First-principles data

Calculations on hexagonal CuKSe [P6$_{3}$/mmc] with MS2 yield a volume of 24.0 Å³ per atom. Experiment gives it a volume of 24.06 Å³/atom (diffraction).
Calculations on trigonal Co$_{8}$MoNb$_{2}$Ta [P3m1] with AM05 yield a net magnetic moment of 0.50 μB per atom.
Calculations on La2Fe17 [R-3m] (-2% biaxial strain in the (0001) plane) with MACE-MPA-0 (machine-learned potential) yield a volume of 13.9 Å³ per atom.
Calculations on Ti8Pt [I4/mmm] with DFT-r2SCAN yield a volume of 16.6 Å³ per atom.
With SevenNet-0 (machine-learned potential), we obtain for Cs2SeS2 [Cmc21] (remark: without LO-TO splitting) a highest zone-center phonon frequency of 341 cm⁻¹.
Calculations on monoclinic Al$_{2}$Cl$_{2}$SSe [Pm] (-2.4% uniaxial deformation along [010]) with MN12-SX yield a calculated band gap of 4.70 eV.
With HSE12s+SOC, we obtain for monoclinic AgGaY [C2/m] a volume of 21.4 Å³ per atom.
With DFT-HSE06, we obtain for orthorhombic ordered PbHg$_{3}$Se$_{2}$Te$_{1.5}$S$_{0.5}$ [Fmm2] a volume of 33.6 Å³ per atom.
With PET-OMat-S (machine-learned potential), we obtain for FeCo6Sb [P4/mmm] an elastic constant C44 of 101.7 GPa, a Poisson's ratio (Hill average) of 0.246, a longitudinal speed of sound in a polycrystal of 4.782 km/s, a transverse speed of sound in a polycrystal of 2.776 km/s and an elastic Debye temperature of 402.1 K.
Calculations on trigonal Al$_{5}$NiPt$_{4}$ [P3m1] with mBEEF yield a density of states within about 0.2 eV of the Fermi level of 0.396 states/eV per atom.
With BEEF-vdW, we obtain for monoclinic Nb$_{3}$W$_{2}$ [C2/m] a calculated band gap of 0.00 eV.
With DFT-r2SCAN, we obtain for HfCdGa2 [P4/mmm] a density of states within about 0.2 eV of the Fermi level of 0.308 states/eV per atom, a mean Fermi velocity of 7.947 10⁵ m/s, a shear modulus (Hill average) of 50.82 GPa, a Young's modulus (Hill average) of 131.5 GPa, an elastic constant C11 of 166.4 GPa and an elastic constant C12 of 78.79 GPa.
Calculations on tetragonal AgAl$_{2}$CuS$_{4}$ [I$\bar{4}$2m] (at 10 GPa) with DFT-PBEsol yield a volume of 17.5 Å³ per atom.
Calculations on rhombohedral Ge$_{3}$H$_{3}$O$_{6}$Sc [R3m] with SCAN yield a mean electron effective mass of 0.87 electron masses.
Calculations on Ni4Ge [P-1] with PET-OMat-S (machine-learned potential) yield a volume of 11.3 Å³ per atom.
With optB88-vdW, we obtain for cubic HfLiPbRh [F$\bar{4}$3m] a bulk modulus of 114 GPa.
Calculations on rhombohedral Al$_{2}$MnO$_{6}$Ti [R3] with DFT-PBEsol (remark: not the ground state) yield a shear modulus (Hill average) of 98.36 GPa, a Young's modulus (Hill average) of 255.2 GPa, an elastic constant C11 of 377.4 GPa, an elastic constant C12 of 175.8 GPa, an elastic constant C13 of 118.8 GPa and an elastic constant C33 of 321.7 GPa.
Calculations on tetragonal Ag$_{3}$Hf$_{5}$ [P4/mmm] (in the unit cell of Hf$_{5}$Pd$_{3}$) with BEEF-vdW yield a density of states within about 0.2 eV of the Fermi level of 0.714 states/eV per atom.
Calculations on rock-salt indium(III) antimonide (at 1 GPa) with LDA (VWN) yield a density of states within about 0.2 eV of the Fermi level of 0.631 states/eV per atom and a mean Fermi velocity of 10.06 10⁵ m/s.
With TASK, we obtain for Tl2LiTiCl6 [P-3m1] a net magnetic moment of 0.10 μB per atom.
With DFT-r2SCAN, we obtain for monoclinic Hg$_{5}$S$_{3}$Se$_{2}$SnTe [Cm] a density of states within about 0.4 eV of the Fermi level of 0.197 states/eV per atom.
Calculations on hexagonal InKPRb [P6$_{3}$mc] (in the unit cell of RbKNaP) with PBEsol+SOC yield a calculated band gap of 0.26 eV.
Calculations on monoclinic Br$_{2}$O$_{6}$Sr [C2/c] with DFT-PBEsol (remark: without LO-TO splitting) yield a highest zone-center phonon frequency of 802 cm⁻¹.
With GAM, we obtain for beta-Mn2V2O7 [C2/m] (-0.8% biaxial strain in the (001) plane) a lowest optical phonon at the zone centre (negative if imaginary) of 63.19 cm⁻¹.
With DFT-r2SCAN, we obtain for NaGaCl3Br [Cm] (-2.4% uniaxial strain along [010]) a longest distance from Br to its first shell of neighbours of 2.329 Å.
Calculations on tetragonal BiCuSr [P4/nmm] with DFT-PBEsol yield an elastic constant C44 of 19.74 GPa, a Poisson's ratio (Hill average) of 0.272, a longitudinal speed of sound in a polycrystal of 3.143 km/s, a transverse speed of sound in a polycrystal of 1.758 km/s and an elastic Debye temperature of 195.8 K.
Calculations on trigonal Al$_{4}$B$_{3}$GaN$_{8}$ [P3m1] with r²SCAN+D3(BJ) yield a calculated smallest direct gap of 1.758 eV.
With DFT-HSE06, we obtain for tetragonal CuNi$_{4}$Sb$_{3}$Sr$_{2}$ [P$\bar{4}$m2] a density of states within about 0.2 eV of the Fermi level of 0.379 states/eV per atom.
Calculations on rhombohedral Mg$_{4}$PdZn$_{2}$ [R$\bar{3}$m] with DFT-HSE06 yield a bulk modulus of 52 GPa.
With DFT-r2SCAN, we obtain for MnTiF6 [R-3] a shear modulus (Hill average) of 22.22 GPa, a Young's modulus (Hill average) of 44.04 GPa, an elastic constant C11 of 38.89 GPa, an elastic constant C12 of -17.25 GPa, an elastic constant C13 of 14.72 GPa and an elastic constant C33 of 63.09 GPa.
With DFT-r2SCAN, we obtain for CrMnPt6 [P4/mmm] (-2% biaxial strain in the (110) plane) a volume of 14.6 Å³ per atom.
Calculations on CCl2F3I [Cmce] (-1.2% uniaxial strain along [001]) with rVV10 (remark: doubtful) yield a mean electron effective mass of 1.29 electron masses.